Calculated properties

In experiments on GaS (P63/mmc), the volume is 21.57 Å³/atom (diffraction). When gallium sulfide (GaS) (#166) is calculated with r²SCAN+rVV10, the volume is 22 Å³/atom. When Pd1 S1 Se1 (#7) is calculated with r²SCAN+rVV10, the density is 5.85 g/cm³, the energy above competing phases is 16 meV/atom and the cohesive energy is 3.71 eV/atom. We ran PBE on CsInI4 (P6222) and found that its theoretical least direct gap is 2.18 eV. We ran HSE06 on lithium thorium nitride (Li2ThN2) (#164) and found that its theoretical band gap is 3.3 eV. When cobalt sulfide (Co4S5) (#82) is calculated with r2SCAN, the formation energy is -0.4 eV/atom. We ran r2SCAN on C1 Sb2 Sc4 (#139) (spin-paired calculation) and found that its density is 4.93 g/cm³, its cohesive energy is 5.11 eV/atom and its states at Fermi level is 0.976 per eV per atom. We ran r2SCAN on AcPt2Tl intermetallic (#51) and found that its density is 14.15 g/cm³, its cohesive energy is 5.08 eV/atom and its states at Fermi level is 0.383 per eV per atom. When LiEu2GaSn2 intermetallic (#156) is calculated with r²SCAN+rVV10 (remark: the magnetic order is undecided), the largest atomic moment is 6.85 μB, the magnetisation is 1.07 T, the size of the spin polarisation at Fermi level is 74 % and the lead of parallel spins over the best other order is 1 meV per magnetic atom.